| Compound | Symmetry | Theory | Result | expt. |
|---|---|---|---|---|
| defect chalcopyrite HgAl2Se4 | I-4 | HSE06+D3 | calculated minimum direct band gap 2.56 eV; ρ_calc 5.51 g/cm³; energy above the convex hull of competing phases 7 meV atom⁻¹ | HgAl2Se4 (spinel, Fd-3m): density = 6.06 g/cm³ (metastable high-pressure phase, X-ray density) |
| PbZnTeO6 | P312 | HSE06 | calculated minimum direct band gap 1.16 eV | - |
| LuInO3 | R-3 | PBEsol | calculated minimum direct band gap 2.72 eV | - |
| rubidium aluminium molybdate | P-3m1 | PBE0 | calculated minimum direct band gap 6.37 eV; ρ_calc 3.48 g/cm³ | - |
| cubic ceric oxide | - | HSE06 | calculated minimum direct band gap 3.71 eV | smallest direct gap = 3.27 eV (cubic fluorite, powder, UV-vis absorption) |
| Cs6S11 | Cm | HSE06 | calculated minimum direct band gap 2.22 eV | - |
| GaAlWO6 | P-421m | HSE06 | calculated minimum direct band gap 2.88 eV | - |
| LaTeCl | P4/nmm | HSE06 | calculated minimum direct band gap 1.24 eV | - |
| SrAgSF | Cmme | HSE06 | calculated minimum direct band gap 3.04 eV | - |
| Rb2PoI6 | Fm-3m | HSE06 | calculated minimum direct band gap 2.45 eV | - |
| BaAsS3 | C2/m | HSE06 | calculated minimum direct band gap 2.19 eV | - |
| Ge2SeS | P21/m | HSE06 | calculated minimum direct band gap 1.57 eV | Ge2SeS (alloy, Pnma): smallest direct gap = 1.38 eV (polarised absorption and photoreflectance) |